First-principles data

Q: What does GGA-PBEsol give for zinc-blende indium monoarsenide (uniaxial strain ∥ [111]: -0.75%)?
A: The total energy per atom referenced to zero strain is 0.372 meV atom⁻¹ and the uniaxial stress (+ tensile, − compressive) is -0.604 GPa.

Task: estimate the PET-OMat-S+D3(BJ) (machine-learned potential) result for β-bismuth(I) iodide (uniaxial strain ∥ [100]: +1.5%).
Answer: V/N 40 A^3/atom
In the lab, unstrained BiI (C2/m) shows a volume of 39.78 Å³/atom (diffraction).

Task: estimate the PET-OMat-S (machine-learned potential) result for PbCdTe2 [P3m1].
Answer: c11 33.90 GPa, c12 19.03 GPa, c13 20.32 GPa, c33 40.04 GPa and c44 -3.72 GPa

Q: What does GFN1-xTB (tight binding) give for MoZrS4 [Cmmm] (at 1 GPa) (remark: doubtful: it relaxed to a cell whose proportions differ from the given one's by over 8%)?
A: The electronic density of states near the Fermi level (within about 0.2 eV) is 1.387 states/eV per atom.

Q: What does r2SCAN meta-GGA give for Pd₆GeSi₂ [#189] (uniaxial strain ∥ [112̄0]: +0.5%)?
A: The avg. transverse strain ε_T is -0.225 %.

Task: estimate the DFT-LDA result for β-iron monoboride (-0.8% (001) biaxial strain).
Answer: magnetic moment per atom 0.5 μ_B/atom
Measurements on unstrained FeB (Pnma) find a saturation moment per atom of 0.56 μB (extrapolated to 0 K).

Task: estimate the revTPSS result for CaCu5-type lanthanum pentanickel.
Answer: electronic density of states near the Fermi level (within about 0.2 eV) 0.886 states/eV per atom, spin polarization P close to the Fermi level -39.66 % and largest on-site spin moment 0.380 μB

Task: estimate the r2SCAN meta-GGA result for Co₆TiAgC₂ [#123].
Answer: electronic density of states near the Fermi level (within about 0.2 eV) 0.451 states/eV per atom, spin polarization P close to the Fermi level -18.09 % and largest on-site spin moment 1.581 μB

Task: estimate the GGA-PBE result for LaPt5 [P6/mmm] (+3% biaxial strain in the (0001) plane, other dimensions held) (remark: doubtful).
Answer: electronic density of states near the Fermi level (within about 0.2 eV) 0.680 states/eV per atom

Q: What does r2SCAN meta-GGA give for a sheet of TlGaS2 (+2% biaxial strain in its plane) (remark: doubtful)?
A: The E_vac − E_CBM is 5.6 eV.

Task: estimate the r2SCAN meta-GGA result for lithium iodide (LiI) [#225].
Answer: density ρ 4.127 g/cm³, mean nearest-neighbor separation 2.997 Å, length of lattice vector a 5.995 Å and average of the 6 shortest interatomic distances from the I site 2.997 Å
In the lab, LiI (Fm-3m) shows a density of 4.08 g/cm³ (298 K, Eu-activated) and a = 6 Å (rock salt, X-ray diffraction).

Q: What does optB88-vdW give for WReSe4 [Pm]?
A: The electronic density of states near the Fermi level (within about 0.4 eV) is 0.354 states/eV per atom.

Task: estimate the GGA-PBE result for AlTl₃ [#187] (at a pressure of 1 GPa).
Answer: mean magnitude of the group velocity on the Fermi surface 8.951 10⁵ m/s

Task: estimate the optB88-vdW result for cupric telluride (CuTe) [#194] (at a pressure of 2.5 GPa).
Answer: V/N 25 A^3/atom
As measured, CuTe (Pmmn) at ambient pressure has a volume of 22.45 Å³/atom (diffraction).

Task: estimate the GGA-PBE result for Cu2InAlO4 [C2/m].
Answer: conduction-band effective mass 0.52 m0

Q: What does rev-vdW-DF2 give for ordered W₀.₅Mo₀.₅Te₂ [#164]?
A: The V/N is 25 A^3/atom.

Q: What does GGA-PBEsol give for Ti₂LuLaO₆ [#121]?
A: The V/N is 11 A^3/atom.

Task: estimate the GGA-PBE result for a freestanding sheet of SnHg₂Br₆.
Answer: calculated band gap 1.7 eV

Q: What does TPSS give for γ-trigermanium tetranitride (+2% (111) biaxial strain)?
A: The calculated band gap is 1.8 eV.

Task: estimate the PET-OMat-S (machine-learned potential) result for CrNb₄C₂N₃ [#187] (remark: without LO-TO splitting).
Answer: maximum zone-center phonon frequency (no LO-TO splitting) 676 cm-1

Task: estimate the r2SCAN meta-GGA result for WC [R3m] (remark: doubtful: it includes the strain energy of another functional's geometry).
Answer: formation enthalpy 0.0 eV atom⁻¹
In the lab, WC (P-6m2) shows a formation enthalpy of -38.09 kJ/mol, or -0.1974 eV/atom (298 K).

Task: estimate the PET-OMAD-S (machine-learned potential) result for NbTaCu₂S₆ [#26].
Answer: B_0 49 GPa

Q: What does GGA-PBE give for Re2Cr [P-3m1]?
A: The V/N is 14 A^3/atom.

Q: What does GGA-PBEsol give for InCuAgPt [#47]?
A: The formation enthalpy is -0.2 eV atom⁻¹.

Q: What does GGA-PBE give for hexagonal zinc monoselenide (uniaxial strain ∥ [0001]: +1.6%)?
A: The V/N is 24 A^3/atom.
Experiment gives unstrained ZnSe (P63mc) a volume of 22.39 Å³/atom (diffraction).

Q: What does r2SCAN+rVV10 give for Ga₃B₃N₅As [#156] (at a pressure of 0.5 GPa)?
A: The V/N is 10 A^3/atom.

Q: What does MACE-MPA-0 (machine-learned potential) give for Mo₃HfN₄ [#123]?
A: The c11 is 357.1 GPa, the c12 is 331.1 GPa, the c13 is 214.1 GPa, the c33 is 529.8 GPa and the c44 is -1128 GPa.

Q: What does GGA-PBEsol give for yttrium orthotantalate (YTaO₄) [#115] (at a pressure of 6 GPa)?
A: The V/N is 11 A^3/atom.
Experimentally, YTaO4 (P2/c) at ambient pressure has a volume of 12.22 Å³/atom (diffraction).

Task: estimate the DFT-LDA result for hafnium(IV) silicate (HfSiO₄) [#65].
Answer: calculated band gap 1.7 eV
Experiment gives HfSiO4 (amorphous) a band gap of 6.0 eV.

Task: estimate the rVV10 result for Ge₂V₂Te₅ [#164].
Answer: V/N 27 A^3/atom

Q: What does rSCAN give for a sheet of NiSnO2Cl2 (+1.5% uniaxial strain along a shortest lattice vector)?
A: The largest on-site spin moment is 1.609 μB.

Task: estimate the r2SCAN meta-GGA result for HfSnO4 [R-3m].
Answer: V/N 11 A^3/atom